Computed values

With r²SCAN, we obtain for NbRuIn2Sn3 in Fmm2, #42 a magnetic moment per atom of 0.00 μ_B/atom.
With r²SCAN, we obtain for Hf5Au6In7 in P3m1 an E_f of -0.45 eV atom⁻¹.
With r²SCAN, we obtain for La3Nb2Ge2 in Pmma, #51 an E_f of -0.48 eV atom⁻¹.
Calculations on zinc-blende BeO with HSE yield a computed minimum vertical gap between the valence and conduction bands of 9.52 eV. When BeO (wurtzite, P63mc) is measured, the band gap is 10.6 eV.
With r²SCAN, we obtain for CrRu2Rh2 in R-3m, #166 a crystallographic density Dx of 11.24 g/cm^3, an energy above the lowest-energy combination of other phases of 60 meV atom⁻¹, an atomisation energy per atom of 5.42 eV atom⁻¹ and a density of states at the Fermi level of 0.96 per eV per atom.
With r²SCAN, we obtain for Ti4PbSiC2 in P-6m2, #187 an E_f of -0.75 eV atom⁻¹.
With a search for hops corrected in HSE06 (with a learned potential, which alone relaxed some or all structures), we obtain for HgZn2In4Se9 in C2, #5 (ion: Zn, by: vacancy, directions: 1) an activation energy for zinc migration by the vacancy mechanism along the most favourable path, calculated with HSE06 of 0.75 eV.
With r²SCAN, we obtain for Co2Pd3Be4 in I4/mmm, #139 a bulk elastic modulus of 178 GPa.
With r2SCAN+U, we obtain for CaNiIn2O5 in C2/m, #12 an atomic volume of 11.9 Å³ per atom.
With HSEsol, we obtain for Be4Ge5Sb6Se in F-43m an E_f of -0.10 eV atom⁻¹.
With r²SCAN, we obtain for Co5Pt in R32 an atomic volume of 11.6 Å³ per atom.
Calculations on GaHfSbO6 in Pca21, #29 with r2SCAN+rVV10 yield a magnetic moment per atom of 0.00 μ_B/atom.